When MoReS2Te2 (Cm) is calculated with vdW-DF-cx, the density of states within about 0.2 eV of the Fermi energy is 0.409 states/eV per atom.
When a neutral antimony vacancy defect (Vac_{Sb}) (next to 4 Ga) in InGa2Sb3 (I-4m2) (30-atom supercell) is calculated with GGA-PBEsol, the mean radial shift ⟨Δr⟩ of the defect's first neighbours (negative if inward) is -0.540 Å and the max. displacement of host atoms is 0.649 Å.
We ran r²SCAN on the (010) surface of AlInGa4P4As2 (Cm) (5.9 Å film) and found that its ionization energy is 5.5 eV.
We ran r²SCAN on S substituting for N in VN (P63/mmc) (25% S) and found that its lattice parameter a is 2.843 Å, its unit-cell edge length c is 5.528 Å, its average distance from the impurity site to the 6 nearest atoms is 2.344 Å and its lattice volume change on a per-atom basis is 12.20 %.
We ran r²SCAN on AlGa3N4 (Cm) and found that its theoretical minimum direct band gap is 3.052 eV. When AlGa3N4 (alloy, P63mc) is measured, the band gap is 3.95 eV (film, 106 nm, 300 K, spectroscopic ellipsometry).
We ran SevenNet-0 (machine-learned potential) on Co2Pt3Ni(100) (C2/m) (t_film = 13.1 Å) and found that its surface formation energy is 1.5 J/m².
When In6Se5S (Cm) is calculated with r²SCAN+rVV10, the theoretical E_gap is 0.9 eV.
When an indium dopant on a silicon site (In_{Si}) in Ge3Si (P-3m1) (1 out of 8) is calculated with GGA-PBE, the lattice parameter a is 4.033 Å, the unit-cell edge length c is 13.27 Å, the average distance from the impurity site to the 4 nearest atoms is 2.585 Å and the lattice volume change on a per-atom basis is 1.874 %.
We ran GGA-PBEsol on PdTeSe(11-20) (P3m1) (t_film = 7.9 Å) and found that its surface formation energy is 0.8 J/m².
When Zr substituting for W (site 1 of 4) in W2MoN3 (P3m1) (25% Zr) is calculated with r²SCAN, the density of states within about 0.4 eV of the Fermi energy is 0.621 states/eV per atom.
When P substituting for S (next to 3 Ta) in TaNbS4 (P-6m2) (1 in 16) is calculated with r²SCAN+rVV10 (remark: doubtful), the density of states within about 0.4 eV of the Fermi energy is 0.623 states/eV per atom.
We ran GGA-PBE on Al3InAs2Sb2 (Fmm2) and found that its electron effective mass is 0.06 m₀.
We ran LAK on a neutral zinc vacancy defect (Vac_{Zn}) (site 2 of 2) in MgZn4O5 (Imm2) (30-atom supercell) and found that its total spin moment ms of the cell is 2 μB and its largest local magnetic moment (spin contribution) is 0.304 μB.
When NiPt(11-20) (R-3m) (t_film = 9.4 Å) is calculated with SevenNet-0 (machine-learned potential), the surface formation energy is 2.0 J/m².
When the (001) surface of In2PAs (P213) (11.1 Å film) is calculated with PBE+D3, the conduction band minimum below the vacuum level is 4.4 eV.
When Y6Sc4InGaN12 (C2/m) is calculated with HSE, the theoretical E_gap is 1.5 eV.
When TiBiFe2O6 (R3) is calculated with GGA-PBEsol (remark: not the ground state), the lattice parameter a is 5.291 Å and the unit-cell edge length c is 14.19 Å.
We ran r²SCAN+D3(BJ) on W2SSe3 (C2/m) and found that its atomic volume is 20 A^3/atom.
When a neutral oxygen vacancy defect (Vac_{O}) in spinel cadmium indium oxide (28-atom supercell) is calculated with GGA-PBE, the mean radial shift ⟨Δr⟩ of the defect's first neighbours (negative if inward) is -0.068 Å and the max. displacement of host atoms is 0.315 Å.
We ran r²SCAN on B33 ZrNi(001) (Cmcm) (t_film = 6.1 Å) (remark: doubtful: it includes the strain energy of another functional's geometry) and found that its surface formation energy is 2.1 J/m².
When KInS2(11-20) (R-3m) (t_film = 5.9 Å) is calculated with r²SCAN, the conduction band minimum below the vacuum level is 2.6 eV.
We ran MACE-MPA-0 (machine-learned potential) on In2Ga2AlP5 (R3m) and found that its wavenumber of the lowest-lying optical phonon at the Brillouin zone centre (negative if imaginary) is 44.51 cm⁻¹.
We ran vdW-DF on alpha′-Ag3In (Pm-3m) (remark: doubtful: the k-mesh, or the interpolation on it, may be too coarse) and found that its density of states within about 0.4 eV of the Fermi energy is 0.341 states/eV per atom.
We ran PBE+D3(BJ) on a 2D slab of tungsten(IV) oxide (R3m) (1-layer-thick film) and found that its conduction band minimum below the vacuum level is 5.0 eV.